When ilmenite-type LiNbO3 (space group R-3) is calculated with WC, the volume is 11.1 Å³/atom. Experiment gives it a volume of 11.26 Å³/atom (diffraction).
When LiAu2H6 (space group P321) is calculated with revPBE, the density of states within about 0.2 eV of the Fermi level is 0.110 states/eV per atom.